formula  space group  system  theory  result  measured
AsNS$_2$F$_6$  C2/m  at 4 GPa  GLLB-SC  theoretical minimum direct energy gap 3.561 eV  -
wurtzite CdSe  P63mc  -1.2% uniaxial strain along [1-100]  HSE06  theoretical minimum direct energy gap 1.502 eV; hole effective mass m$_h$* harmonically averaged over directions 0.323 mₑ; strain energy 0.609 meV per atom; uniaxial stress (+ tensile, − compressive) -0.538 GPa  unstrained CdSe (P63mc): band gap = 1.7 eV (300 K), hole mass = 0.6 m_e
SnPbO$_2$  Pmmn  -  sX-LDA  theoretical minimum direct energy gap 0.614 eV; median optical excitation energy 2.886 eV  -
Ag$_3$AsO$_4$  R3c  +1% axial strain in the [11$\bar{2}$0] direction  CAM-B3LYP  theoretical minimum direct energy gap 4.640 eV  unstrained Ag3AsO4 (P-43n): band gap = 1.55 eV (powder, diffuse reflectance)
ordered Sn$_{1.5}$Ge$_{1.5}$Cl$_8$  P1  +4.5% axial strain in the [100] direction  LDA  theoretical minimum direct energy gap 1.431 eV  -
hexagonal close-packed Ar  -  -  evGW0@PBEsol  theoretical minimum direct energy gap 13.82 eV  Ar (solid, Fm-3m): band gap = 14.16 eV
C4H9PO4Se  Pc  at 2 GPa  rVV10  theoretical minimum direct energy gap 3.121 eV  -
Cd4BeSTe4  R3m  -  HSE06  theoretical minimum direct energy gap 1.330 eV  -